Simulation summary

- Rb3BiS3 (P213): HSEsol mean atomic volume 33.4 Å3/atom
- NaAgO (#139): r2SCAN+rVV10 mean atomic volume 16.7 Å3/atom [measured: volume = 17.43 Å³/atom (diffraction)]
- LiCaSi₂ (#62): PBE mean atomic volume 20.1 Å3/atom [measured: volume = 20.26 Å³/atom (diffraction)]
- NaIn₃Te₄ (#97): HSEsol mean atomic volume 30.6 Å3/atom
- FeGe₂I₆ (#12): r2SCAN+rVV10 mean atomic volume 35.7 Å3/atom
- Cs₄PdSn₄ (#15): r2SCAN mean atomic volume 42.5 Å3/atom
- (P4S4)(NH3)2 (P1): r2SCAN+D4 mean atomic volume 16.6 Å3/atom
- Sc₄MgAl₈ (#87): r2SCAN mean atomic volume 18.5 Å3/atom